formula; symmetry; system; method; remark; result; observed
cubic strontium titanium trioxide; -; +3% strain along [001], no Poisson relaxation; DFT (PBE); without LO-TO splitting; highest-frequency Γ mode without LO–TO splitting 494 1/cm; unstrained SrTiO3 (cubic perovskite, Pm-3m): highest zone-centre phonon 546 cm⁻¹ (earlier experimental reports)
AsTe; Fm-3m; -0.5% biaxial strain in the (001) plane; DFT (PBEsol); -; V/N 24.8 Å3/atom; -
TaMo; Cmmm; -; DFT (LDA); -; "near-Fermi-level density of states (DOS, window half-width ≈ 0.2 eV) 0.629 states/eV per atom; Fermi-surface average of v_F 7.350 10⁵ m/s"; -
WMoS2Te2; -; 2D sheet, both in-plane lattice constants changed by +3%; Stillinger-Weber (force field); -; "energy relative to the unstrained structure 19.01 meV atom⁻¹; mean normal membrane stress (tension positive) 2.910 N/m"; -
Ta2W2SSe7; P3m1; -; PBE+D3(BJ); -; "density 8.982 g/cm3; mean nearest-neighbor separation 2.543 Å; lattice constant a 3.334 Å; c 25.24 Å; ⟨d_NN⟩ (Ta site, 6-fold coordination) 2.576 Å"; -
θ-dinickel silicide; P6_3/mmc; -; DFT (PBE); -; "density 7.299 g/cm3; mean nearest-neighbor separation 2.338 Å; lattice constant a 3.913 Å; c 4.992 Å; ⟨d_NN⟩ (Si site, 11-fold coordination) 2.478 Å"; density 7.88 g/cm³ (θ, hexagonal, X-ray), a = 3.797, c = 4.898 Å (NiAs type, high-temperature phase, above 1214 C)
VSn2S6; -; 2D sheet, both in-plane lattice constants changed by +2%; MS2; doubtful; work function 6.08 eV; -
Mo2S3Te; P3m1; -4.5% biaxial strain in the (0001) plane, other dimensions held; PBE+D3(BJ); doubtful: the gap is so narrow that the bands may be inverted; harmonic mean of the directional hole effective masses 0.690 m0; -
Ge5Si3; R3m; -; GFN1-xTB (tight binding); -; calculated band gap 0.31 eV; -
TaCrN2; P3m1; -; PET-OMat-S (machine-learned potential); -; bulk elastic modulus 203 GPa; -
Pt2GeSi; Pmc21; -; DFT (PBEsol); -; "density 13.10 g/cm3; mean nearest-neighbor separation 2.436 Å; lattice constant a 3.663 Å; b 6.003 Å; c 5.658 Å; ⟨d_NN⟩ (Pt site, 10-fold coordination) 2.702 Å"; -
AgCuZrS3; Cmcm; -; DFT (LDA); -; electron effective mass m* 0.34 m0; -